Calculated properties

| compound | space group | system | experimental value | functional | remark | result |
|---|---|---|---|---|---|---|
| neodymium oxysulfide (Nd2O2S) | P-3m1, no. 164 | - | - | r²SCAN | - | largest local magnetic moment (spin contribution) 2.662 Bohr magnetons |
| MgCo3Sn4O12 | Im-3 | - | - | r²SCAN | - | largest local magnetic moment (spin contribution) 2.650 Bohr magnetons |
| BaSr3Co4F16 | Cm, no. 8 | - | - | r²SCAN | - | largest local magnetic moment (spin contribution) 2.770 Bohr magnetons |
| EuNi2GeSb | P4/nmm, no. 129 | - | - | PBE+U | - | largest local magnetic moment (spin contribution) 6.710 Bohr magnetons |
| CsRbMnF6 | F-43m, no. 216 | - | - | PBE+U | - | largest local magnetic moment (spin contribution) 2.932 Bohr magnetons |
| rutile cobalt fluoride | - | with the lattice vectors of MnF2 | unstrained CoF2 (P42/mnm): ordered moment = 2.57 μB (for Co, at a low temperature) | mBJ | - | largest local magnetic moment (spin contribution) 2.864 Bohr magnetons |
| cobalt tantalate (CoTa2O6) | C2/m, no. 12 | (001)-plane biaxial strain: -1.6% | - | GGA-PBEsol | - | largest local magnetic moment (spin contribution) 2.593 Bohr magnetons; strain energy per atom 5.179 meV atom⁻¹; mean in-plane stress σ_∥ (positive = tensile) -4.022 GPa |
| Mo4CoNi | R-3m, no. 166 | under an applied pressure of 3 GPa | - | GGA-PBE | doubtful | largest local magnetic moment (spin contribution) 0.000 Bohr magnetons |
| VSSe | - | sheet, under an in-plane biaxial strain of +1% | - | HSE | - | largest local magnetic moment (spin contribution) 1.249 Bohr magnetons |
| potassium hexafluorocobaltate(III) (K3CoF6) | Fm-3m, no. 225 | ε_biax = +4.5% in the (001) plane, all other strains zero | - | GGA-PBE | - | largest local magnetic moment (spin contribution) 3.209 Bohr magnetons |
| Na2NiTiO4 | P2/m, no. 10 | (100)-plane biaxial strain: +0.75% | - | PBEsol+U | - | largest local magnetic moment (spin contribution) 1.741 Bohr magnetons |
| Rb2CrO3 | Cmce, no. 64 | - | - | r²SCAN | - | largest local magnetic moment (spin contribution) 1.750 Bohr magnetons |
| VF2 | P42/mnm | +0.5% biaxial strain in the (001) plane | - | r²SCAN0 | - | largest local magnetic moment (spin contribution) 2.738 Bohr magnetons |
| CuFeC2O6 | R-3 | -2.25% biaxial strain in the (0001) plane, other dimensions held | - | GGA-PBE | - | largest local magnetic moment (spin contribution) 3.792 Bohr magnetons; strain energy per atom 11.35 meV atom⁻¹; mean in-plane stress σ_∥ (positive = tensile) -7.676 GPa |
| MnMgSSe | - | sheet | - | GGA-PBEsol | not the ground state | largest local magnetic moment (spin contribution) 4.086 Bohr magnetons |
| NiPS3 | C2/m | +1% biaxial strain in the (001) plane | unstrained NiPS3 (monoclinic layered honeycomb, C2/m): ordered moment = 1.05 μB (for Ni, quoted from earlier experiment) | PBE+D3(BJ) | - | largest local magnetic moment (spin contribution) 1.090 Bohr magnetons; strain energy per atom 1.792 meV atom⁻¹; mean in-plane stress σ_∥ (positive = tensile) 1.765 GPa |